Simulation summary

Within r²SCAN, intermetallic Au2Ni3Sn2 (R-3m) is found to have a lattice constant a of 4.320 Å, a lattice constant c of 20.40 Å, a density of 12.20 g/cm³ and a mean distance to the nearest neighbour of 2.585 Å.

intermetallic HfFe5 (Cmmm) was studied in r²SCAN, where its volume equals 13.0 Å³/atom.

Within HSE06, MgO (Fm-3m) is found to have a calculated smallest direct gap of 6.542 eV. Measurements on it find a band gap of 7.8 eV (direct).

cadmium mercury sulfide (CdHgS2) (R3m) was studied in PBEsol+D3(BJ), where its calculated smallest direct gap equals 0.281 eV.

Within PET-OMat-S (machine-learned potential), magnesium lanthanum cobalt phosphide (MgLaCo2P2) (P-3m1) is found to have a volume of 15.8 Å³/atom.

Within HSE06, K3Rb3S2Se3Te (R3) (-0.75% strain applied along the [1-100] axis) is found to have a lattice constant a of 9.152 Å, a lattice constant c of 18.57 Å, a density of 2.950 g/cm³, a mean distance to the nearest neighbour of 2.868 Å, a shortest distance from Rb to its first shell of neighbours of 3.517 Å and a longest distance from Rb to its first shell of neighbours of 4.488 Å.

Within HSE06, BaRaPb2F8 (P4/mmm) is found to have a formation energy of -3.17 eV/atom.

cesium beryllium phosphide (CsBe4P3) (P4/mmm) (-1% strain applied along the [100] axis) was studied in DD-r²SCANH, where its calculated smallest direct gap equals 1.764 eV.

Within PBEsol, CO3Rb (R-3c) is found to have an elastic constant C44 of 6.11 GPa, a Poisson's ratio (Hill average) of 0.362, a longitudinal speed of sound in a polycrystal of 2.936 km/s, a transverse speed of sound in a polycrystal of 1.365 km/s and an elastic Debye temperature of 168.5 K.

Within PBEsol, 21R-silicon carbide (+3.6% uniaxial deformation along [1-100], cell otherwise fixed) (remark: without LO-TO splitting) is found to have a highest zone-center phonon frequency of 916 cm-1. As measured, unstrained SiC (3-layer polytype, F-43m) has a highest zone-centre phonon of 795 cm⁻¹ (Raman).

Ba2Ge3Rh2Si3 (C2) was studied in HSE06, where its volume equals 20.0 Å³/atom.

Within r²SCAN0, copper aluminum diselenide (Pm) (P = 0.5 GPa) is found to have a calculated band gap of 2.89 eV. Experimentally, CuAlSe2 (chalcopyrite, I-42d) at ambient pressure has a band gap of 2.71 eV.

TiMoSi2 (Pmm2) was studied in LDA, where its volume equals 14.1 Å³/atom.

Within LDA (VWN), intermetallic Nb2Mo (I4/mmm) is found to have a density of states within about 0.2 eV of the Fermi level of 0.900 states/eV per atom and a mean Fermi velocity of 5.364 10⁵ m/s.

Within r²SCAN, La2O5Se (Aem2) (P = 2 GPa) is found to have a lattice constant a of 11.11 Å, a lattice constant b of 16.51 Å, a lattice constant c of 5.680 Å, a density of 5.571 g/cm³, a mean distance to the nearest neighbour of 1.978 Å and a shortest distance from O to its first shell of neighbours of 1.687 Å.

Within r²SCAN, intermetallic Zr3Sn (P63/mmc) is found to have a density of states within about 0.2 eV of the Fermi level of 0.809 states/eV per atom.

Within PET-MAD-S 1.6 (machine-learned potential), intermetallic HfZr2Zn3Al6 (C2/m) is found to have a transverse speed of sound in a polycrystal of 3.437 km/s and an elastic Debye temperature of 444.2 K.

Within r²SCAN+D4, RbMg4Sb3 (R-3m) is found to have a formation energy of -0.59 eV/atom.

Within HSE06+D3(BJ), Br2ClNbO (C2) is found to have a formation energy of -1.66 eV/atom.

cadmium tin zinc oxide (Cd3Sn2ZnO6) (C2) was studied in PBEsol (remark: without LO-TO splitting), where its highest zone-center phonon frequency equals 540 cm-1.

CNbSnV (P-3m1) was studied in PBEsol, where its formation energy equals -0.48 eV/atom.

intermetallic Zr2MoCu (P4/mmm) (using the Zr2MoAu cell parameters) was studied in WC, where its density of states within about 0.2 eV of the Fermi level equals 0.989 states/eV per atom and its mean Fermi velocity equals 3.421 10⁵ m/s.

intermetallic RhPd (P-6m2) was studied in PET-OMat-S (machine-learned potential), where its volume equals 14.7 Å³/atom.

Ge3Si (P-3m1) was studied in r²SCAN, where its lowest optical phonon at the zone centre (negative if imaginary) equals 58.26 cm⁻¹, its mean lattice thermal conductivity at 300 K equals 45.88 W/(m K), its lattice thermal conductivity across the c axis at 300 K equals 52.33 W/(m K) and its mean lattice thermal conductivity at 300 K with a single isotope of each element equals 51.80 W/(m K).

Within PBEsol, AsRhS (P213) is found to have a formation energy of -0.72 eV/atom.

Within AM05, indium manganese gallium fluoride (InMnGaF6) (P312) (ε_biax = +3% in the (0001) plane) is found to have a net magnetic moment of 0.56 μB/atom.

Within MS0, intermetallic Hf2CuNi (Amm2) (remark: doubtful: it includes the strain energy of another functional's geometry) is found to have a formation energy of -0.32 eV/atom.

Ca2Rh3P (R-3m) was studied in r²SCAN, where its volume equals 16.7 Å³/atom.

SrCaZr2O6 (Imm2) (on the lattice of SrCaTi2O6) was studied in PBEsol (remark: without LO-TO splitting), where its highest zone-center phonon frequency equals 932 cm-1.

Within PBEsol, Sc2AlN3 (P2/m) is found to have a volume of 10.3 Å³/atom.

Pb2LaS3 (P-3m1) was studied in PET-OMat-S (machine-learned potential), where its bulk modulus equals 30 GPa.

TaNiCuSi2 (I-4m2) was studied in r²SCAN, where its density equals 9.228 g/cm³, its mean distance to the nearest neighbour equals 2.372 Å, its lattice constant a equals 3.551 Å, its lattice constant c equals 10.25 Å and its mean distance from the Ta site to its 16 nearest neighbours equals 2.937 Å.